First-principles data

Crystal  Symmetry  Functional  Remark  Result  measured
orthorhombic B5 Er3 O12  Pmna  r²SCAN  -  distance to the next valence band 0.00 eV  -
Ca2TaMoO6  C2/m  r2SCAN+U shifted to the HSE06 gap  -  calculated onset above band gap 0.59 eV; onset of direct absorption at 10 per μm 3.18 eV; direct absorption at 589 nm 0.00 per μm; efficiency of an ideal solar cell 0.5 μm thick by direct absorption 4.3 %  -
hexagonal F10 Na1 Sb3  P63  r²SCAN  -  electrons per atom (filled shells, Sb 5s) 1.7; band centre from the valence band top (filled shells, Sb 5s) -4.73 eV; electrons per atom (filled shells, Sb 5p) 1.2; band centre from the valence band top (filled shells, Sb 5p) -3.39 eV; electrons per atom (filled shells, F 2p) 5.6; band centre from the valence band top (filled shells, F 2p) -3.09 eV  -
orthorhombic B1 Mg2 O5 Ti1  Pbam  r2SCAN+U  -  mean Bader basin volume (Mg) 4.6 Å³; mean Bader basin volume (Ti) 8.1 Å³; mean Bader basin volume (B) 1.6 Å³; mean Bader basin volume (O) 13.8 Å³  -
monoclinic K1 Na1 O2 Zn1  C2/c  r²SCAN  -  field gradient Vzz (O) -3.59 ×10²¹ V/m²; field gradient's asymmetry (O) 0.77; quadrupole coupling size (O) 2.22 MHz; highest NQR line (O) 0.612 MHz  -
orthorhombic Ge1 Nb1 Ta1  Pnma  r²SCAN  -  permittivity at 633 nm (ε1) 3.2; permittivity at 633 nm (ε2) 24  -
rhombohedral In2 Pd3 S2  R-3m  r²SCAN  -  mean Bader charge (Pd) -0.14 e; mean Bader charge (In) 0.81 e; mean Bader charge (S) -0.60 e  -
triclinic C12H14ClNO2S  P-1  r2SCAN+rVV10 shifted to the HSE06 gap  -  onset of direct absorption at 1 per μm 4.11 eV; calculated onset above band gap 0.10 eV; onset of direct absorption at 10 per μm 4.13 eV; direct absorption at 589 nm 0.00 per μm; efficiency of an ideal solar cell 0.5 μm thick by direct absorption 0.0 %  -
Na2MnI5  Cm  r2SCAN+U+rVV10  -  sizes of spin moments (with spin-orbit coupling, Mn) 4.31 μB; net spin moment (with spin-orbit coupling) 4.08 μB per formula unit  -
TeSe  I4/m  r2SCAN+rVV10  -  width of hyperbolic range 0.00 eV; mean interband ε2 from 800 to 2500 nm 33  -
tetragonal Ca2 O7 Sr1 Ti2  P42/mnm  r2SCAN shifted to the HSE06 gap  -  onset of direct absorption at 1 per μm 3.87 eV; calculated onset above band gap 0.30 eV; onset of direct absorption at 10 per μm 4.53 eV; direct absorption at 589 nm 0.00 per μm; efficiency of an ideal solar cell 0.5 μm thick by direct absorption 0.2 %  -
MgZn2-type ZrRe2  -  r²SCAN  metallic, and in good metals electrons carry most of the heat  electronic thermal conductivity by Wiedemann Franz at 300 K 11 W/(m K); bulk over shear modulus 3.77; longitudinal sound speed 4.94 km/s; transverse sound speed 2.19 km/s; mean sound speed 2.47 km/s; Debye temperature 284 K; minimum lattice thermal conductivity 0.77 W/(m K)  Debye temperature 297 K (hexagonal MgZn2-type C14 Laves phase, ceramic, calorimetric, low-temperature specific heat)
C18H16FNO2S2  P-1  r²SCAN  -  r2SCAN gap without the coupling 3.44 eV  -
K3Al2(AsO4)3  Pna21  r²SCAN  -  energy above hull 9 meV/atom; cohesive energy 4.73 eV/atom; density 2.91 g/cm³  -
orthorhombic Mg5 Sn3  Cmmm  r²SCAN  -  width of hyperbolic range 0.00 eV; mean interband ε2 from 800 to 2500 nm 37  -
trigonal As1 C1 Sb2 Zr4  P-3m1  r²SCAN  -  volume 20 Å³ per atom  -
rhombohedral Bi1 Cl6 In1 Na2  R3  r2SCAN + spin-orbit coupling  -  valence spin splitting 6 meV; valence spin splitting coefficient α 0.11 eV Å; conduction spin splitting 100 meV; conduction spin splitting coefficient α 0.48 eV Å  -
orthorhombic Li1 O4 P1 Rb2  Cmc21  r2SCAN + spin-orbit coupling  -  valence spin splitting 0.00 meV; conduction spin splitting 0.00 meV  -
rhombohedral I8 Li1 V3  R-3m  r2SCAN+U+rVV10  -  energy of formation -0.8 eV per atom  -
orthorhombic Mn1 Ni5  Cmmm  r²SCAN  metallic, and in good metals electrons carry most of the heat  electronic thermal conductivity by Wiedemann Franz at 300 K (PBEsol) 120 W/(m K); bulk over shear modulus 1.96; longitudinal sound speed 6.13 km/s; transverse sound speed 3.38 km/s; mean sound speed 3.76 km/s; Debye temperature 504 K; minimum lattice thermal conductivity 1.5 W/(m K)  -
Pd2CuZn  P4/mmm  r²SCAN  -  interband ε2 (0.5 eV) 23; interband ε2 (0.75 eV) 28; interband ε2 (1 eV) 31; interband ε2 (1.25 eV) 30; interband ε2 (1.5 eV) 25; interband ε2 (2 eV) 17  -
orthorhombic Al3 N2 Sr7  Cmmm  r²SCAN  -  states at the Fermi level 0.49 per eV per atom  -
CrMnFe  P3m1  r²SCAN  -  site moments (Cr) -1.97 μB; site moments (Mn) 3.15 μB; site moments (Fe) 2.72 μB  -
Li2PaBr6  P-31m  HSE06  -  calculated band gap 3.3 eV  -